Simulation summary

HSE06 gives MoRu8 (I4/mmm) a density of states within about 0.2 eV of the Fermi energy of 0.837 states/eV per atom.

HSE06 predicts that Na2SrSe2 (P-3m1) ((11-20) in-plane biaxial strain of -2%) has a (11-20) out-of-plane strain of 1.451 %.

mBEEF gives NbMo4PtAl2 (Pm) a density of states within about 0.2 eV of the Fermi energy of 0.597 states/eV per atom.

LDA predicts that epsilon-cobalt monosilicide (uniaxial [111] strain of +2%, laterally clamped) has a strain energy E_s of 5.151 meV/atom and a uniaxial stress (tension positive) of 8.082 GPa.

r2SCAN predicts that Na2TiWN4 (I-4) has a formation energy of -0.96 eV atom⁻¹.

PBEsol gives TiNb3Ga4 (Pmm2) ((001) in-plane biaxial strain of +3%) a density of states within about 0.2 eV of the Fermi energy of 0.467 states/eV per atom, a strain energy E_s of 26.31 meV/atom and an average in-plane stress (tensile positive) of 8.253 GPa.

MGGAC gives C36H30Se6 (P-1) a theoretical smallest direct gap of 1.542 eV.

DD-r2SCANH gives C5H4N2O2 (P21/m) a theoretical energy gap of 6.30 eV.

HSE06 predicts that NaAlS2 (P-3m1) has an electron effective mass of 0.45 mₑ.

PBEsol predicts that Ba2RuCoO6 (C2/m) (in the Sr2RuCoO6 lattice) has a density of states within about 0.2 eV of the Fermi energy of 0.790 states/eV per atom, a spin polarization near E_F of 34.02 % and a max. atomic spin moment m_s of 1.400 Bohr magnetons.

PBE0@PBE gives AlB5N6 (P3m1) a theoretical energy gap of 5.30 eV.

HSE06+D3(BJ) gives C24H10F24N10Rh2 (P-1) (at 0.5 GPa) (remark: doubtful: the cell isn't fully relaxed) a lowest zone-centre optic mode frequency (negative when imaginary) of 22.22 cm-1.

PBEsol gives Tl2SbBi (R3m) a V/N of 38.5 A^3/atom.

PBEsol predicts that MnCr2Co3 (C2/m) has an incompressibility of 295 GPa.

EAM (force field) gives ZrTaCoNi3 (Cm) (Cm chemical order, 33% hetero-pairs) a V/N of 13.1 A^3/atom.

r2SCAN+rVV10 gives C5OsSe5 (C2/c) (in the C5FeSe5 lattice) an electron effective mass of 1.84 mₑ.

TPSS gives Mg2HfO4 (C2/m) a V/N of 12.9 A^3/atom.

HSE06 predicts that LuAgMo2O8 (P-3m1) (under 20 GPa) has a V/N of 13.4 A^3/atom.

r2SCAN+D3(BJ)-ATM gives ZnGaAsS (R3m) ((0001) in-plane biaxial strain of -1.6%) a V/N of 20.5 A^3/atom.

BEEF-vdW predicts that CoPSe4 (C2/m) (remark: doubtful: the gap is so narrow that the bands may be inverted) has an electron effective mass of 2.62 mₑ.

PBEsol gives Hf3Pt2PdAl3 (P-62m) a density of states within about 0.2 eV of the Fermi energy of 0.284 states/eV per atom, an arithmetic mean of the Voigt and Reuss shear moduli of 76.23 GPa, a Young's modulus (Voigt–Reuss–Hill average) of 198.7 GPa, an elastic stiffness c11 of 270.8 GPa, an elastic stiffness c12 of 107.7 GPa and an elastic stiffness c13 of 140.4 GPa.

SevenNet-0 (machine-learned potential) gives NbIr2Cu3Al2 (P3m1) an incompressibility of 164 GPa.

r2SCAN predicts that high-pressure uranyl oxide ([100], [010] shear strain component = +1.8%) has a static k value of 24.2.

PET-MAD-S 1.6 (machine-learned potential) gives Mg2RhIn (Cmcm) ([001], [010] shear strain component = +3.6%) a strain energy E_s of 1.740 meV/atom and a σ_shear of 0.873 GPa.

MGGAC predicts that MgSiAsP (C2) (C2 site ordering) has an electron effective mass of 0.36 mₑ.

LDA predicts that P2O3 (diphosphorus trioxide) (R3m) (remark: doubtful: it relaxed to a cell whose proportions differ from the given one's by over 8%) has a formation energy of -1.66 eV atom⁻¹. When P4O6 (P21/m) is measured, the formation enthalpy is -1600 kJ/mol (bomb combustion calorimetry).

r2SCAN gives SnCd5SeTe5 (Cm) a ⟨d⟩ from the Cd site to its 6 NNs of 3.028 Å.

PBEsol predicts that Cr3B4 (Immm) (uniaxial [001] strain of -1.6%) has a V/N of 7.7 A^3/atom. Measurements on unstrained Cr3B4 (Immm) find a volume of 8.20 Å³/atom (diffraction).

PET-OMat-S (machine-learned potential) predicts that VAu2 (Cmcm) ((001) in-plane biaxial strain of -1%) (remark: doubtful) has a V/N of 16.5 A^3/atom. Experiment gives unstrained VAu2 (Cmcm) a volume of 15.93 Å³/atom (diffraction).

PBEsol+SOC gives MnPtCu2 (P4/mmm) a magnetic moment per atom of 1.13 μB per atom.

PBEsol gives RbBeP (P63/mmc) an arithmetic mean of the Voigt and Reuss shear moduli of 34.68 GPa, a Young's modulus (Voigt–Reuss–Hill average) of 83.28 GPa, an elastic stiffness c11 of 124.9 GPa, an elastic stiffness c12 of 29.22 GPa and an elastic stiffness c13 of 8.58 GPa.

HISS predicts that NbAu7 (Fm-3m) (remark: doubtful: the cells may be in different spin or electronic states, so their differences needn't come from the stated change) has an elastic stiffness c11 of 166.1 GPa, an elastic stiffness c12 of 166.8 GPa and an elastic stiffness c44 of -56.50 GPa.